DFT results

Sn3SSe3Te2 (P3m1), P3m1 order with 12% unlike pairs by rev-vdW-DF2 -> volume per atom 27.4 A^3/atom
Mo₂AuSe₄ (Fd-3m) by DFT-r2SCAN (remark: not the ground state) -> volume per atom 23.1 A^3/atom
Zn₂In₂GaGe (P1) by DFT-HSE06 (remark: doubtful: this method may have relaxed the cell to another structure than the given one) -> volume per atom 20.4 A^3/atom
K₂CaPbCl₆ (Fm-3m) by MACE-MPA-0 (machine-learned potential) -> volume per atom 34.3 A^3/atom
L21 Ni₂CuSn by DFT-PBEsol -> volume per atom 12.8 A^3/atom; vs measured: volume 13.05 Å³/atom (diffraction)
PuGa (P4/mmm) by PET-OMat-S (machine-learned potential) (remark: not the ground state) -> volume per atom 21.6 A^3/atom
La2Bi (I4/mmm) by DFT-r2SCAN -> volume per atom 34.3 A^3/atom
Mg₃Pb₃Se₅Te (P3m1) by PET-OMat-S+D3(BJ) (machine-learned potential) -> volume per atom 32.7 A^3/atom
Cr4MgGa (P4/nmm) by DFT-r2SCAN (remark: not the ground state; doubtful: the cells may be in different spin or electronic states, so their differences needn't come from the stated change) -> volume per atom 13.9 A^3/atom
TaFeNi₂ (P4/mmm) by SevenNet-l3i5 (machine-learned potential) -> volume per atom 12.5 A^3/atom
Mg₂SnZnO₄ (P2/m), pressure: 16 GPa by MACE-MPA-0 (machine-learned potential) -> volume per atom 10.4 A^3/atom
RbK₄CuBi₂ (R-3m) by PET-MAD-S 1.6 (machine-learned potential) -> volume per atom 38.0 A^3/atom
fcc Al, pressure: 5 GPa by TM -> volume per atom 15.0 A^3/atom; vs measured: Al (Fm-3m) at ambient pressure: volume 16.60 Å³/atom (diffraction)
AuAgCu6In4 (P3m1) by MACE-MPA-0 (machine-learned potential) -> volume per atom 16.5 A^3/atom
Mg₃MoO₆ (R3) by MS2 -> volume per atom 10.4 A^3/atom
PdNi3B2 (Fmm2), -1% uniaxial strain along [100] by DFT-r2SCAN -> volume per atom 9.4 A^3/atom
B₄N₂PAs (P3m1) by DFT-PBEsol -> volume per atom 9.2 A^3/atom
MoCr₂InB₄ (Pmmm) by PET-OMat-S (machine-learned potential) -> volume per atom 10.2 A^3/atom
RuRhCo2Al4 (I4/mmm) by HSE12s -> volume per atom 12.0 A^3/atom
Cu₂GeSeTe₂ (Cmc2₁) by DFT-PBEsol -> volume per atom 24.5 A^3/atom
Rh₁₀HfGe₅ (Pm) by PET-OMAD-S (machine-learned potential) -> volume per atom 14.0 A^3/atom
Pb3ZnSe4 (R-3m) by PET-OMAD-S (machine-learned potential) -> volume per atom 25.6 A^3/atom
AsSe (P2₁/c), pressure: 2 GPa by PET-OMAD-S+D3(BJ) (machine-learned potential) -> volume per atom 21.1 A^3/atom; vs measured: AsSe (P21/c) at ambient pressure: volume 26.63 Å³/atom (diffraction)
Pd₂Ga₃ (P6₃/mmc) by DFT-HSE06 -> volume per atom 17.2 A^3/atom